Calculated properties

We ran DFT (PBE) on a sheet of Hf$_{2}$Sn$_{2}$Te$_{3}$SSe$_{4}$ (remark: doubtful) and found that its electron work function is 5.5 eV.

Experimentally, Rh (Fm-3m) has a work function of 4.98 eV (thermionic). We ran r2SCAN+rVV10 on the (311) face of Rh (rhodium metal) (4.6 Å film) and found that its electron work function is 5.2 eV.

In experiments on the (111) surface of Pd (Fm-3m), the work function is 5.67 eV ((111) face, from a review of measurements). We ran DFT (PBE) on the (111) face of Pd (palladium) (8.9 Å film) and found that its electron work function is 5.2 eV.

As measured, WTe2 (Pmn21) has a work function of 4.9 eV ((001) face, laser ARPES). We ran DFT (PBE) on a sheet of orthorhombic tungsten telluride (1 layer) and found that its electron work function is 4.3 eV.

We ran DFT (PBEsol) on Ru$_{3}$Al (010) (Immm) (4.3 Å film) and found that its electron work function is 4.8 eV.

Experiment gives C (graphene monolayer on H-terminated SiC, P63/mmc) a work function of 4.79 eV (monolayer, film, frequency-modulated Kelvin probe force microscopy). We ran r2SCAN meta-GGA on a sheet of C (R-3m) (1 layer) and found that its electron work function is 4.3 eV.

Measurements on In (I4/mmm) find a work function of 4.1 eV. When bcc indium (111) (5.5 Å film) is calculated with DFT (PBEsol), the electron work function is 4.2 eV.

We ran r2SCAN meta-GGA on the (101) surface of γ-TiCu (P4/nmm) (16.6 Å film) and found that its electron work function is 4.4 eV.